Calculated properties

Formula & Symmetry & Case & Method & Average volume per atom [Å3/atom] & lab value \\
\hline
double perovskite Ca2FeOsO6 & P21/c & - & DFT-r2SCAN & 11 & - \\
MoAs$_{2}$O$_{7}$ & #14 & - & r2SCAN+U+rVV10 & 14 & volume = 14.08 Å³/atom (293 K, diffraction) \\
Nb$_{5}$Ge$_{3}$B & #193 & - & DFT-r2SCAN & 15 & - \\
Cu8Ga7SiO16 & C2/m & - & r2SCANh & 11 & - \\
Ni2SiO4 & Fd-3m & - & r2SCAN+U+rVV10 & 9 & volume = 9.30 Å³/atom (296 K, diffraction) \\
Nb$_{15}$VN$_{20}$ & #8 & - & DFT-r2SCAN & 11 & - \\
KSrVO$_{4}$ (potassium strontium vanadate) & #62 & - & DFT-r2SCAN & 15 & volume = 15.30 Å³/atom (diffraction) \\
BaFe$_{2}$O$_{4}$ (barium monoferrite) & #36 & - & DFT-HSE06 & 16 & volume = 15.40 Å³/atom (diffraction) \\
NdIr$_{2}$Zn$_{9}$ & #141 & - & DFT-r2SCAN & 16 & - \\
Bi$_{2}$AsS & #166 & - & r2SCAN+rVV10 & 26 & - \\
chalcopyrite AGSe & #122 & - & DFT-HSE06 & 25 & volume = 24.42 Å³/atom (diffraction) \\
YAgTe$_{2}$ & #156 & - & r2SCAN+rVV10 & 31 & - \\
cubic barium metaplumbate & - & - & r2SCAN+rVV10 & 16 & BaPbO3 (C2/m): volume = 15.47 Å³/atom (diffraction) \\
Ba$_{6}$Al$_{2}$O$_{8}$(O$_{2}$) & #87 & - & r2SCAN+rVV10 & 17 & - \\
BeCdSi$_{2}$As$_{4}$ & #82 & - & r2SCANh & 21 & - \\
Ag$_{8}$CoSn$_{3}$Te$_{4}$S$_{8}$ & #42 & - & r2SCANh & 26 & - \\
CaSb$_{2}$Te$_{4}$ & #160 & - & DFT-r2SCAN & 33 & - \\
ordered GaSb$_{0.5}$P$_{0.5}$ & #122 & - & HSE06+D3 & 23 & - \\
NiAs-type barium oxide & #194 & - & DFT-r2SCAN & 21 & - \\
L12 Pt3Zn & Pm-3m & - & r2SCANh & 15 & volume = 14.75 Å³/atom (diffraction) \\
ScMnPt$_{2}$ & #225 & - & DFT-r2SCAN & 16 & - \\
auricupride (Cu$_{3}$Au) & - & - & DFT-r2SCAN & 13 & volume = 13.08 Å³/atom (diffraction) \\
Ti47ReIn16 & Cm & - & DFT-r2SCAN & 18 & - \\
Ni$_{6}$AlGe & #123 & - & DFT-r2SCAN & 11 & - \\
ordered Zr$_{0.25}$Ti$_{0.75}$As & #156 & - & DFT-r2SCAN & 18 & - \\
Ba$_{5}$Cu$_{40}$P$_{20}$Cl & #87 & spin-paired calculation & DFT-r2SCAN & 15 & - \\
CuAlGeTe$_{4}$ & #82 & - & r2SCAN+rVV10 & 29 & - \\
Cs2MnO4 & Pnma & - & r2SCAN+U & 21 & volume = 20.99 Å³/atom (diffraction) \\
Pd$_{5}$SnSi & #123 & - & DFT-r2SCAN & 16 & - \\
Sc2GeTe4 & Fd-3m & - & r2SCAN+rVV10 & 32 & - \\
Ho$_{5}$Pt$_{2}$Te$_{2}$ & #63 & - & DFT-r2SCAN & 26 & - \\
MgZr4N5 & I4/m & - & DFT (LDA) & 11 & - \\